Computed values

compound, space group, system, experimental value, theory, remark, result
ferberite (WFeO4), #13, +2.25% equibiaxial strain in (001), "unstrained WFeO4 (ferberite, P2/c): refractive index 2.305 (single listed value for biaxial crystal)", MVS, -, reflectance at 589 nm 11.38 %; refractive index at 589 nm 1.998; extinction coefficient at 589 nm 0.173; refractive index at 193 nm 1.780; extinction coefficient at 193 nm 1.255
WMo3Te8, #44, +0.75% equibiaxial strain in (010), -, rev-vdW-DF2, -, volume 25.7 Å³/atom
TaCo4Al5, P4/mmm, -0.5% biaxial strain in the (001) plane, -, HSE06, -, calculated band gap 0.00 eV
C4H10N4O2, #2, under 4 GPa, "C4H10N4O2 (P-1) at ambient pressure: volume 8.77 Å³/atom (295 K, diffraction)", r²SCAN+D3(BJ), doubtful: the cell isn't fully relaxed, volume 7.0 Å³/atom
SnSi5, #164, -, -, r²SCAN, -, density of states within about 0.4 eV of the Fermi level 0.184 states/eV per atom
SnIn2Zr5, #139, -, -, r²SCAN, -, density of states within about 0.2 eV of the Fermi level 0.803 states/eV per atom
FeCr3Hf2, #166, -, -, PBEsol, -, net magnetic moment 0.07 μB/atom
anti-CdI2-type Ti2O, -, "uniaxial strain ∥ [0001]: +1%, transverse dimensions constant", -, GFN1-xTB (tight binding), -, "density of states within about 0.2 eV of the Fermi level 2.415 states/eV per atom; mean Fermi velocity 0.768 10⁵ m/s; energy relative to the unstrained cell 1.890 meV/atom; uniaxial stress, positive in tension 2.702 GPa"
Ni3PdCo, #44, +2.4% strain applied along the [001] axis, -, PBEsol, -, calculated band gap 0.00 eV
Al2WTi2, #12, under 10 GPa, -, HSE06, -, density of states within about 0.2 eV of the Fermi level 0.456 states/eV per atom
YKO2, #194, -, -, PBEsol, doubtful, hole mass (harmonic mean over directions) 1.402 m_e
β-SnSe, -, "+3% equibiaxial strain in (001), other strain components zero", "unstrained SnSe (orthorhombic (GeS-type, Pnma)): smallest direct gap 1.07 eV (single crystal, 20 K, photoreflectance)", LDA, -, calculated smallest direct gap 0.425 eV